Simulation summary

r²SCAN gives ThPdGe in P6$_3$mc a mean atomic volume of 21.7 Å^3/atom.

PBE predicts that TiWC2 in R-3m has a rigidity modulus of 216 GPa and a Young's modulus of 527 GPa.

r²SCAN gives HoScS$_3$ in R32 an E$_{form}$ of -2.26 eV per atom.

r2SCAN+U gives BaMoO$_3$ in Fm$\bar{3}$m an E$_{form}$ of -2.63 eV per atom. In experiments on BaMoO3 (Pm-3m), the formation enthalpy is -1234 kJ/mol, or -2.558 eV/atom.

G0W0 from HSE06 gives MnF2 in Fm-3m (start: HSE06) an E$_g$ (G0W0/HSE06) of 7.51 eV, a smallest direct QP gap between same-spin bands from one-shot GW on HSE06 of 7.53 eV, a CBM spin splitting ΔE$_{CBM}$ (G₀W₀/HSE06) of 0.00 eV and a VBM exchange splitting ΔE$_{ex}$ (G₀W₀/HSE06) of 0.00 eV. Experimentally, MnF2 (rutile, P42/mnm) has a band gap of 9.0 eV.

r2SCAN+rVV10 predicts that Y$_2$SnSe$_5$ in C2/m has a mean atomic volume of 29.0 Å^3/atom.

r²SCAN gives NaGe$_3$P$_3$ in Pmc2$_1$ a mean atomic volume of 22.8 Å^3/atom. In experiments on NaGe3P3 (Pmc21), the volume is 22.51 Å³/atom (93 K, diffraction).

r²SCAN predicts that K$_5$Fe$_2$P$_4$ in I222 has a mean atomic volume of 28.5 Å^3/atom.